First-principles data

When Cr3 V5 in P4/mmm (uniaxial [110] strain of +2%, laterally clamped) is calculated with LDA, the density of states within about 0.2 eV of the Fermi level is 1.178 states/eV per atom.
When stannite-type Cu2ZnSiS4 is calculated with GGA-PBEsol, the volume is 17.7 Å³/atom. Experiment gives Cu2ZnSiS4 (Pmn21) a volume of 18.26 Å³/atom (296 K, diffraction).
We ran GGA-PBEsol on Nb3 V1 in Cmcm (uniaxially strained by -3% along [001]) and found that its density of states within about 0.2 eV of the Fermi level is 1.491 states/eV per atom, its energy relative to the unstrained cell is 8.350 meV/atom and its uniaxial stress, positive in tension is -4.738 GPa.
When rhombohedral Ba2BiTaO6 is calculated with HSE12 (remark: doubtful: the cell's symmetry or starting geometry may have kept it from a lower structure), the calculated band gap is 3.93 eV. In the lab, Ba2BiTaO6 (R-3) shows a band gap of 3.2 eV (film, 40 nm, optical absorption).
We ran vdW-DF-cx on Cr1 Mo2 N1 in P63/mmc and found that its net moment is 0.24 μB/atom.
We ran PET-OMat-S (machine-learned potential) on TaCr2Ga in P4/mmm and found that its bulk modulus is 144 GPa.
We ran GGA-PBEsol on HTT La2NiO4 (biaxial ε_∥ = -1%, (001) plane) and found that its calculated band gap is 0.00 eV. In the lab, unstrained La2NiO4 (K2NiF4 type, I4/mmm) shows a band gap of 4.0 eV.
When Nb1 Ru3 Ta1 in I4mm is calculated with GGA-PBEsol, the density of states within about 0.4 eV of the Fermi level is 0.735 states/eV per atom and the energy relative to the Cmcm order is -0.856 meV/atom.
We ran r²SCAN on Sn4 V1 in I-42m (remark: doubtful) and found that its energy of formation is 0.02 eV/atom.
We ran HSE06+D3 on Ag1 S2 Sb1 in Pnma and found that its onset of strong absorption (10 per μm) is 2.571 eV, its reflectance at 589 nm is 29.11 %, its refractive index at 589 nm is 3.344, its extinction coefficient at 589 nm is 0.003, its refractive index at 193 nm is 1.957 and its extinction coefficient at 193 nm is 1.671.
We ran B1WC on Be2 Cd2 Se1 Te3 in P3m1 and found that its volume is 26.2 Å³/atom.
When Co1 La1 Sn4 in Cmcm (constrained to the LaCoIn4 lattice) is calculated with LDA, the calculated band gap is 0.00 eV.
When Sr2NiAuAl4 in Amm2 is calculated with r²SCAN, the density of states within about 0.2 eV of the Fermi level is 0.435 states/eV per atom.
When N2 Sr1 Zr1 in I-42d is calculated with GGA-PBEsol, the volume is 17.4 Å³/atom.
When C2 Cu2 N2 O1 S1 in Pm is calculated with SevenNet-l3i5+D3(BJ) (machine-learned potential) (remark: doubtful: it relaxed to a cell whose proportions differ from the given one's by over 8%; without LO-TO splitting), the top optical phonon is 2191 cm-1.
We ran r²SCAN on Pb4Al6O12Te in I-43m and found that its volume is 18.1 Å³/atom.